Calculated properties

At the HSE06 level, Ti2Si3C5 (P3m1) shows an average electron effective mass of 0.68 m0. At the PBEsol level, tetragonal Ga4GeSb2Te (I-42m) shows an enthalpy of formation of -0.14 eV atom⁻¹. At the HISS+SOC level, cubic Ba2SrMg (F-43m) shows a computed band gap of 0.00 eV. At the vdW-DF2 level, tetragonal RbNaIn2Si2 (P4mm) shows a volume per atom of 31.9 Å³/atom. At the WC level, orthorhombic Ti3Mo2WGe2Si (Amm2) (remark: doubtful: it includes the strain energy of another functional's geometry) shows a formation energy referenced to the P-62m phases of Ti3Mo3Ge2Si and Ti3W3Ge2Si of -1.175 meV/atom. At the HSE06 level, monoclinic BaSrCa2Au4Zn4 (C2/m) shows a volume per atom of 24.7 Å³/atom. At the r2SCAN level, cubic CrFeCoSn (F-43m) (remark: doubtful: the cells may be in different spin or electronic states, so their differences needn't come from the stated change) shows a crystallographic density Dx of 8.198 g/cm3, a mean nearest-neighbor separation of 2.658 Å, a unit cell dimension a of 6.139 Å and an average nearest-neighbor distance at the 8-coordinate Sn site of 2.658 Å. At the SevenNet-l3i5 (machine-learned potential) level, cubic ZrV4W (F-43m) (at 9 GPa) (remark: without LO-TO splitting) shows a highest Γ-point phonon frequency of 315 cm⁻¹. According to r2SCAN, monoclinic Co2NiSi3P6 (C2) (+2.4% biaxial strain in the (010) plane) has a frequency of the lowest Γ-point optical mode (negative values denote imaginary frequencies) of 67.16 cm⁻¹. According to PBEsol, HfSnTe4 (I-4) has a volume per atom of 36.1 Å³/atom. At the LDA level, hexagonal TaNiCu (P-6m2) shows an enthalpy of formation of -0.14 eV atom⁻¹. According to WC, cubic MgScAg4 (F-43m) has a near-Fermi-level density of states (DOS, window half-width ≈ 0.4 eV) of 0.560 states/eV per atom. According to evGW0@r²SCAN, triclinic Cs2Bi2O5 (P1) (-0.75% uniaxial strain along [100]) has a computed band gap of 3.22 eV. According to LDA, orthorhombic silicon(IV) sulfide (Ibam) (+1.5% uniaxial strain along [100]) (remark: doubtful: it relaxed to a cell whose proportions differ from the given one's by over 8%) has a volume per atom of 22.6 Å³/atom. Experiment gives unstrained SiS2 (Ibam) a volume of 24.65 Å³/atom (diffraction). According to LDA, KSrSCl (R3m) has a volume per atom of 27.7 Å³/atom. At the r2SCAN level, triclinic ordered Sc2Te2.5S0.5 (P-1) shows a highest Γ-point phonon frequency of the simulation cell of 277.1 cm⁻¹ and a formation energy referenced to the C2/c phases of Sc2S3 and Sc2Te3 of 34.6 meV/atom. According to PBEsol, orthorhombic Be2PN3 (Cmc21) (+1.5% uniaxial strain along [001]) has a volume per atom of 7.9 Å³/atom. According to rigid-ion Morse (force field), monoclinic calcium monoaluminate (P21/m) (+1.6% biaxial strain in the (001) plane, other dimensions held) has a frequency of the lowest Γ-point optical mode (negative values denote imaginary frequencies) of 153.4 cm⁻¹. According to PET-MAD-S 1.6 (machine-learned potential), trigonal Ga2Al2N3As (P3m1) (+3% biaxial strain in the (0001) plane, other dimensions held) (remark: without LO-TO splitting) has a highest Γ-point phonon frequency of 695 cm⁻¹. At the PET-MAD-S 1.6 (machine-learned potential) level, tetragonal MgAg2HfTe4 (I-42m) shows an enthalpy of formation of -0.56 eV atom⁻¹. According to HSE06, tetragonal ordered Ir3Si0.5Ge0.5 (I-42m) (+2.25% uniaxial strain along [001]) has a near-Fermi-level density of states (DOS, window half-width ≈ 0.2 eV) of 0.436 states/eV per atom, an E_strained − E_unstrained of 8.888 meV/atom and a σ_uniaxial (tensile > 0) of 9.084 GPa. At the r2SCAN level, AuScS2 (R-3m) shows a reciprocal of the direction-averaged inverse hole effective mass of 0.421 m0. According to PBEsol on HSE06 bands with spin–orbit coupling, trigonal GaAl2BP4 (P3m1) (+1.5% biaxial strain in the (0001) plane) has a directionally averaged electron mobility at 300 K of 354.1 cm²/Vs, a mean electron mobility in the plane of strain at 300 K of 520.3 cm²/Vs, a μn (300 K, normal to strain plane) of 21.79 cm²/Vs, a directionally averaged hole mobility at 300 K of 115.3 cm²/Vs, an in-plane averaged hole mobility μh (strained plane, T = 300 K) of 150.7 cm²/Vs and a hole drift mobility perpendicular to the plane of strain (T = 300 K) of 44.52 cm²/Vs. According to r2SCAN, hexagonal K3BO3 (P63/m) (on the lattice of Tl3BO3) (remark: without LO-TO splitting) has a highest Γ-point phonon frequency of 1284 cm⁻¹. According to PBEsol, hexagonal AuAl (P6/mmm) has a volume per atom of 19.1 Å³/atom. At the PBEsol level, rhombohedral FeAuF6 (R-3) (remark: without LO-TO splitting) shows a highest Γ-point phonon frequency of 503 cm⁻¹. According to HSE06, monoclinic Na2Pt2P2SO7 (Cm) has a computed band gap of 3.51 eV. At the PBEsol level, zinc-blende InP (F-43m) (-0.75% biaxial strain in the (110) plane) shows an E_strained − E_unstrained of 1.175 meV/atom and an average of the two in-plane principal stresses (tension taken as positive) of -0.976 GPa. According to HSE12, tetragonal CaCdO2 (P4/mmm) has a computed lowest direct bandgap of 3.224 eV. Experimentally, Cd0.5Ca0.5O (alloy, Fm-3m) has an optical gap of 2.83 eV. At the HSE06 level, triclinic MnNbVO6 (P1) (remark: doubtful) shows a reciprocal of the direction-averaged inverse hole effective mass of 5.510 m0. According to PBEsol, orthorhombic IrRh3 (Cmmm) has a volume per atom of 13.6 Å³/atom. According to PBEsol, trigonal RaMgSbH (P3m1) has a computed band gap of 1.58 eV.